Calculated properties

With LAK, we obtain for Ti₂CoAl₂ (I4mm, No. 107) a density of states within about 0.4 eV of the Fermi energy of 0.714 states/eV per atom.
When Co0.75Mn0.25 (alloy, Fm-3m) is measured, the ordered moment is 0.6 μB (for Co, average moment). With DFT-LDA, we obtain for MnCo₃ (P4/mmm, No. 123) a density of states within about 0.4 eV of the Fermi energy of 1.511 states/eV per atom, a spin polarisation of the electronic states near the Fermi level of -23.28 % and a largest on-site spin moment of 2.599 Bohr magnetons.